Computed values

According to EAM (force field), Zr<sub>3</sub>Co (Cmcm) (remark: doubtful: it relaxed to a cell whose proportions differ from the given one's by over 8%) has a lowest ω<sub>opt</sub>(Γ) (< 0 if imaginary) of 73.92 cm-1. According to PBEsol, TiNiC (P-62m) (remark: doubtful) has a basal-plane resistivity due to electron-phonon scattering at room temperature of 133.3 μΩ·cm, an e-ph resistivity at room temperature (I ∥ c) of 62.03 μΩ·cm, an electron-phonon coupling parameter of 0.443 and an electronic MFP λ<sub>e</sub> (T = 300 K) of 5.518 nm. According to HSE06, cubic spinel Zn<sub>2</sub>GeO<sub>4</sub> (Fd-3m) has an E<sub>f</sub> of -1.63 eV/atom. According to PET-OMat-S (machine-learned potential), LaAgCu4 (F-43m) has a Hill shear modulus of 23.26 GPa, a Young's modulus (Voigt–Reuss–Hill average) of 64.13 GPa, an elastic constant C<sub>11</sub> of 119.0 GPa, an elastic constant C<sub>12</sub> of 72.44 GPa, an elastic constant C<sub>44</sub> of 23.24 GPa and a ν<sub>H</sub> of 0.379. According to PBEsol+D3, BaSrO<sub>4</sub> (Cmmm) has a volume of 14.9 Å^3/atom. At the r²SCAN level, Ta<sub>2</sub>WMo (P4mm) shows a DOS near E<sub>F</sub> (about ±0.2 eV) of 0.589 states/eV per atom, an average v<sub>F</sub> of 7.210 10⁵ m/s, an orientationally averaged unscreened plasma frequency of 7.344 eV, an unscreened plasma energy in the basal plane of 7.537 eV, a Drude plasma energy ħω_p along the c axis of 6.942 eV and a product of resistivity and electron mean free path, averaged over directions of 7.452 10⁻¹⁶ Ω m². At the PET-OMat-S (machine-learned potential) level, CdSnS2 (R-3m) shows an E<sub>f</sub> of -0.46 eV/atom. At the mBJ level, ZnSc<sub>2</sub>ZrN<sub>4</sub> (I-4) shows a harmonic mean of the directional hole effective masses of 2.277 m_e. According to LDA, LaRhH<sub>6</sub> (R-3m) has a bulk modulus B of 77 GPa. According to r²SCAN, Cd<sub>4</sub>MgTe<sub>5</sub> (I-4m2) (remark: without LO-TO splitting) has a highest optical phonon frequency at Γ of 267 cm-1. According to PBEsol, Ba<sub>2</sub>SrS<sub>3</sub> (P-3m1) has an isotropically averaged refractive index n(λ → ∞) of 2.231 and a double refraction (n<sub>e</sub> − n<sub>o</sub>) of 0.004. According to HSEsol, ZrRuAl2 (F-43m) has a computed minimum direct band gap of 0.642 eV. According to LDA, RbAgSb2S4 (C2) has a computed band gap of 0.94 eV. According to HSE06, HfIn<sub>2</sub>Al (I-4m2) has a lowest ω<sub>opt</sub>(Γ) (< 0 if imaginary) of 71.39 cm-1. According to PBEsol, Al<sub>2</sub>SSe<sub>2</sub> (Imm2) has a conduction-band effective mass of 0.37 m_e. At the TASK level, ZnSe (R3m) shows a computed band gap of 2.92 eV. Measurements on ZnSe (F-43m) find a band gap of 2.69 eV. According to WC, NaScSTe (Cc) has an E<sub>f</sub> of -1.44 eV/atom. According to rev-vdW-DF2, Sb2Te5 (Fdd2) (remark: doubtful: it includes the strain energy of another functional's geometry) has an E<sub>f</sub> of 0.08 eV/atom. At the PBEsol level, c-Zr3N4 (I-43d) (-2% biaxial strain in the (001) plane) shows a volume of 10.5 Å^3/atom. When unstrained Zr3N4 (I-43d) is measured, the volume is 10.94 Å³/atom (diffraction). At the vdW-DF-C09 level, NbVAu2 (P4/mmm) shows a volume of 16.0 Å^3/atom. According to DD-r²SCANH, Sn<sub>3</sub>GeSe<sub>4</sub> (Pm) has a computed minimum direct band gap of 1.450 eV. According to HSE06, Sc<sub>2</sub>AgAl (P4/mmm) has a DOS near E<sub>F</sub> (about ±0.2 eV) of 0.464 states/eV per atom and an average v<sub>F</sub> of 4.981 10⁵ m/s. At the rev-vdW-DF2 level, SnSiSe<sub>4</sub> (I-4) (remark: without LO-TO splitting) shows a highest optical phonon frequency at Γ of 408 cm-1. According to rSCAN, Sn<sub>3</sub>S<sub>2</sub>Se (Immm) has a volume of 25.3 Å^3/atom.